Simulation summary

Ba1 Co4 P4 Sc1 [P4/mmm] / r²SCAN / atomic volume: 15.2 Å³/atom
Cl4 Cu1 Mn1 [P2_1/c] / r2SCAN+rVV10 / maximal altermagnetic spin-splitting energy: 0.29 eV / average altermagnetic (AM) splitting of opposite-spin bands: 0.064 eV / energy gain of the most stable altermagnetic configuration over the lowest non-altermagnetic one: 3.8 meV per magnetic atom
K2Ti2O3S2 [C2/m] / r2SCAN+rVV10 / E_form: -2.44 eV/atom
C2 Pd1 Rb2 [P-3m1] / PBE / density: 3.66 g/cm^3 / energy above the lowest-energy combination of other phases: 43 meV/atom / cohesive energy (E_coh): 4.17 eV/atom
Co1 Mn1 Se2 [Pmc2_1] / r2SCAN+rVV10 / magnetic moment per atom: 0.50 μB per atom
cherepanovite (RhAs) / PBE / shear modulus μ: 61 GPa / Young's modulus E: 163 GPa
Cs1 I4 Lu1 [I-4] / r2SCAN+rVV10 / atomic volume: 46.5 Å³/atom
In1 Na1 Se4 Sn1 [I-4] / HSE06 / calculated E_gap: 2.47 eV
Mn1 Mo2 O7 [P-6m2] / r²SCAN / maximum magnetic moment on an individual atom: 4.16 Bohr magnetons / magnetization: 0.00 T / FM stabilisation energy against the most favourable competing order: -4.2 meV per magnetic atom
Mg1 Mn2 Sn2 Sr1 [P4/nmm] / r²SCAN / maximum magnetic moment on an individual atom: 4.24 Bohr magnetons / magnetization: 0.00 T / FM stabilisation energy against the most favourable competing order: -187 meV per magnetic atom
Fe2 K1 O4 Rb1 [I-4] / r²SCAN / E_form: -1.79 eV/atom
Ir2 Pt2 Sc1 Ta3 [Pmmm] / PBE / calculated E_gap: 0.00 eV
Eu2 Mg1 Pd2 [Immm] / PBE / shear modulus μ: 23 GPa / Young's modulus E: 59 GPa
Pa1 Rh1 Zn1 [P6_3/mmc] / r²SCAN / atomic volume: 18.3 Å³/atom
layered perovskite KLaTiO4 / r²SCAN / magnetic moment per atom: 0.00 μB per atom
Cu2 O3 [P2_1/m] / HSE06 / calculated lowest direct bandgap: 1.41 eV
F7 Ge1 Li1 Mn1 [Pnn2] / r2SCAN+rVV10 / E_form: -2.88 eV/atom
Cl3 O1 W1 [P-1] / r2SCAN+rVV10 / magnetic moment per atom: 0.00 μB per atom
AgSbTe2 [Fd-3m] / r²SCAN / magnetic moment per atom: 0.00 μB per atom
Al1 Mn2 Rh4 Si1 [P4/mmm] / r²SCAN / calculated E_gap: 0.00 eV
Fe2 La1 O6 [P-31m] / r²SCAN / calculated E_gap: 0.19 eV
Mn7 Rh3 [I4_1md] / r²SCAN / E_form: -0.36 eV/atom
Co1 Fe6 Rh1 [I4/mmm] / r²SCAN / maximum magnetic moment on an individual atom: 3.00 Bohr magnetons / magnetization: 2.34 T / absolute DOS spin polarization at EF: 25 % / FM stabilisation energy against the most favourable competing order: 270 meV per magnetic atom
Cs2 F6 Pt1 [P-3m1] / HSE06 / calculated E_gap: 5.07 eV
double perovskite Sr2LuSbO6 [P2_1/c] / r²SCAN / calculated E_gap: 4.37 eV
B2 Hf1 Ni5 O10 [Pnma] / r2SCAN+U / atomic volume: 9.8 Å³/atom [lab value: volume 9.78 Å³/atom (diffraction)]
Ba1 Mo2 O6 Sr1 [P4/mmm] / r²SCAN / magnetic moment per atom: 0.00 μB per atom
NiVO(OH)4·H2O [P1] / PBEsol / atomic volume: 7.0 Å³/atom
Cr3Co2GeN [Fd-3m] / LDA / density: 8.56 g/cm^3 / Fermi-level density of states: 1.09 per eV per atom
F5 Rb3 Sn1 [I4cm] / PBE / density: 3.72 g/cm^3 / cohesive energy (E_coh): 3.78 eV/atom
Cu2 Mg3 Ni2 O8 [C2/m] / r²SCAN / calculated lowest direct bandgap: 0.88 eV
Rb2 Te5 [Cmcm] / HSE06 / calculated lowest direct bandgap: 0.66 eV